crystal, space group, case, method, remark, result, measured
CdBeO2, #122, -, r2SCAN+rVV10, -, V/N 10.2 Å³ per atom, -
CdI2-type HfSe2, -, -, optB88-vdW, -, heat of formation -1.37 eV per atom, -
SrGa2O(BO3)2, #167, -, r2SCAN+rVV10, -, V/N 14.5 Å³ per atom, SrGa2O(BO3)2 (Cmcm): volume 11.67 Å³/atom (diffraction)
calcite-type AlBO3, R-3c, -, r2SCAN+rVV10, -, magnetization M 0.00 Bohr magnetons per atom, -
Cs3TeF, #221, (110) facet, r2SCAN+rVV10, -, ionization potential 2.34 eV, -
AgCSO3F3, #148, carriers: electrons, HSE06, or more, maximum eigenvalue of the electron effective mass tensor at the HSE06 level 50 mₑ, -
Zn2GaO2N, #36, (110) facet, r²SCAN, -, specific surface energy 1.43 J/m^2, -
Ti47In16Sn, Cm, -, r²SCAN, -, heat of formation -0.19 eV per atom, -
Ti5GaSb2, #140, (111) facet, r²SCAN, -, work function 4.01 eV, -
LiMgGa4, P-3m1, -, r²SCAN, -, V/N 17.9 Å³ per atom, -
perovskite LuGaO3, #62, (100) facet, r²SCAN, -, specific surface energy 1.52 J/m^2, -
V7Ga, #139, non-spin-polarized, r²SCAN, -, heat of formation -0.09 eV per atom, -
MgPdAl, Pnma, -, r²SCAN, -, ρ 5.25 g/cm3; cohesive energy per atom 3.78 eV per atom; density of states at the Fermi level 0.319 per eV per atom, -
Fe3Al2, #43, -, r²SCAN, -, magnetization M 1.46 Bohr magnetons per atom, -
Ba4Ru3O10, #64, -, r²SCAN, -, V/N 14.8 Å³ per atom, -
Tb2Pt12Si7, #147, -, r²SCAN, -, incompressibility 199 GPa, -